1. KNaTiO3 [C2/c], neutral Na vacancy, 36-atom cell, from the pure elements: LDA (remark: doubtful: it includes the strain energy of another functional's geometry) E<sub>form</sub> 4.46 eV
2. MgSnO<sub>2</sub> [P2<sub>1</sub>/m], Ga<sub>Sn</sub>, 1 in 8: GGA-PBEsol cell parameter a 4.969 angstrom, lattice parameter b 3.502 angstrom, unit-cell parameter c 7.459 angstrom, average of the 4 shortest interatomic distances from the doping site 1.999 angstrom, relative change in mean atomic volume -0.988 %
3. ZrNCl, Br substituting for Cl in a sheet, 1 in 8: GGA-PBE (remark: doubtful: it includes the strain energy of another functional's geometry) substitutional energy 0.36 eV
4. Si<sub>2</sub>CN<sub>4</sub> [Aea2]: GGA-PBEsol cell parameter a 5.502 angstrom, lattice parameter b 13.98 angstrom, unit-cell parameter c 4.866 angstrom, density ρ 2.204 g cm⁻³, average nearest-neighbour interatomic distance 1.496 angstrom, shortest nearest-neighbor distance 1.210 angstrom; vs experiment: a = 5.44, b = 13.58, c = 4.81 Å (powder, diffraction, on the paper's own axes)
5. TiSiC2 [P3m1], B substituting for Si (site 2 of 3), 1 in 9: LAK (remark: doubtful: it includes the strain energy of another functional's geometry) substitutional energy 3.27 eV
6. InAg [P-6m2], Au<sub>Ag</sub>, 1 in 18: PET-OMat-S (machine-learned potential) substitutional energy -0.33 eV
7. Bi<sub>3</sub>Pd<sub>2</sub>Pt [R-3c]: rev-vdW-DF2 average DOS within approximately ±0.4 eV of the Fermi level 0.502 states/eV per atom
8. NiCoGeSi(010) slab [Pmc2<sub>1</sub>], 5.8 Å film: LDA vacuum work function 4.33 eV
9. matlockite-type SrFBr(100) slab, 8.4 Å film: GGA-PBEsol E<sub>vac</sub> − E<sub>CBM</sub> 1.63 eV
10. MoW [Cmmm]: SevenNet-l3i5 (machine-learned potential) cell volume per atom 16.1 Å3/atom
11. HgMgSeTe [R3m], Sb<sub>Te</sub> (next to 3 Hg and 1 Mg), 1 in 8: GGA-PBEsol (remark: doubtful: the moment doesn't fit the electron count, so bands are partly filled on this k-mesh) net magnetic moment of the simulation cell (spin only) 0.631 Bohr magnetons, largest local magnetic moment (spin contribution) 0.096 Bohr magnetons
12. copper, (001) film, about 7 Å thick: GGA-PBE vacuum work function 4.51 eV
13. indium antimonide: CHGNet 0.3.0 (machine-learned potential) cell volume per atom 36.7 Å3/atom; vs experiment: volume 33.85 Å³/atom (diffraction)
14. NiCrTe<sub>2</sub>(010) slab [Imm2], 11.4 Å film: GGA-PBE net magnetization 0.82 Bohr magnetons per atom
15. TaTiC<sub>2</sub> [Pmm2], V<sub>C</sub><sup>0</sup> (next to 2 Ta and 4 Ti), 32-atom cell: GGA-PBE (remark: doubtful) average DOS within approximately ±0.4 eV of the Fermi level 0.699 states/eV per atom
16. cesium strontium bromide(100) slab [Pnma], 8.4 Å film: LDA E<sub>vac</sub> − E<sub>CBM</sub> 2.76 eV
17. SnPb<sub>3</sub>O<sub>4</sub> [Pm], sheet, 2 layers: PBE+D3(BJ) calculated minimum vertical band gap 1.649 eV
18. hexagonal WVS₄ [P-6m2], point defect Sb_V, 1 out of 4: vdW-DF-C09 average DOS within approximately ±0.4 eV of the Fermi level 0.329 states/eV per atom, net magnetic moment of the simulation cell (spin only) 0.004 Bohr magnetons, largest local magnetic moment (spin contribution) 0.001 Bohr magnetons
19. WZrC<sub>2</sub> [R-3m], Zr-site vanadium, 1 in 7: LDA (remark: doubtful: it includes the strain energy of another functional's geometry) substitutional energy 1.82 eV
20. Zr<sub>2</sub>HfS<sub>4</sub>Se<sub>2</sub> [Cm]: r2SCAN+D3(BJ) ΔE<sub>f</sub> -1.78 eV per atom
21. LiAg2Cd [Fm-3m], (110) surface, 6.9 Å film: GGA-PBE (remark: doubtful) average DOS within approximately ±0.2 eV of the Fermi level 0.376 states/eV per atom
22. Co2FeSi [Fm-3m], (110) surface, 6.0 Å film: LDA vacuum work function 4.76 eV
23. cubic diamond (carbon), (110) slab, 20.1 Å film, hydrogen-capped: HSE06@PBE calculated minimum vertical band gap 2.682 eV; vs experiment: bulk C (diamond, Fd-3m): smallest direct gap 7.3 eV
24. chalcopyrite CdSnAs2 [I-42d], neutral As-on-Sn antisite, 32-atom cell, from the pure elements: LDA (remark: doubtful: it includes the strain energy of another functional's geometry) E<sub>form</sub> 1.19 eV